Simulation summary

Compound & Symmetry & Case & measured & Theory & Remark & Result \\
\hline
Hf2ZrTi2S10 & C2 & - & - & MACE-MPA-0+D3(BJ) (machine-learned potential) & - & compression modulus 44 GPa \\
rutile MgF2 & P42/mnm & - & a = 4.623, c = 3.052 Å (rutile, single crystal, 298 K, single-crystal X-ray diffraction) & DFT-PBE & - & cell length a 4.690 angstrom; cell parameter along the c axis 3.090 angstrom \\
cubic PdSe$_{2}$ (palladium diselenide) & Pa-3, no. 205 & - & PdSe2 (Pbca): volume 21.20 Å³/atom (diffraction) & DFT (LDA) & - & atomic volume 18.9 A^3/atom \\
monoclinic NiAgCu$_{2}$(010) & P2$_{1}$/m, no. 11 & 6.6-Å-thick slab & - & DFT-PBE & doubtful: it includes the strain energy of another functional's geometry & specific surface energy 1.58 J/m^2 \\
PbPTe3 & - & Se substituting for P in a sheet, 1 in 6 & - & DFT (LDA) & - & work function Φ 4.89 eV \\
trigonal TaMoSSe$_{3}$ & P3m1, no. 156 & V$_{Se}^{0}$ center (site 2 of 3), 24-atom simulation cell, with respect to the elemental phases & - & PET-MAD-S 1.6 (machine-learned potential) & doubtful: it includes the strain energy of another functional's geometry & E$_{form}$ 2.80 eV \\
Ga2TeSe & P3m1 & - & - & revPBE+D3(BJ) & doubtful: it includes the strain energy of another functional's geometry & heat of formation -0.41 eV per atom \\
trigonal HfZr$_{3}$Se$_{8}$ & P-3m1, no. 164 & sheet, 2 monolayers & - & rev-vdW-DF2 & - & ionization potential 5.70 eV \\
rhombohedral GeSnC$_{2}$(11-20) & R3m, no. 160 & 3.4-Å-thick slab & - & DFT-PBEsol & doubtful: it includes the strain energy of another functional's geometry & specific surface energy 1.04 J/m^2 \\
InGa2N3 & P3m1 & neutral In vacancy (site 2 of 2), 36-atom cell & - & PBE0 & doubtful: the step to a band edge, which was taken from another method's bands, may not hold here & theoretical maximum gap around the Fermi energy 1.107 eV; theoretical gap between the highest occupied and lowest unoccupied levels 1.107 eV \\
orthorhombic Mg$_{2}$Cd$_{2}$STe$_{3}$ & Pmm2, no. 25 & - & - & HSE06+D3(BJ) & - & theoretical maximum gap around the Fermi energy 1.962 eV; theoretical gap between the highest occupied and lowest unoccupied levels 1.962 eV \\
hexagonal Sr$_{3}$CrN$_{3}$ & P6$_{3}$/m, no. 176 & Fe$_{Cr}$ center, sublattice concentration 1/4 & - & DFT-r2SCAN & - & substitutional energy 1.03 eV \\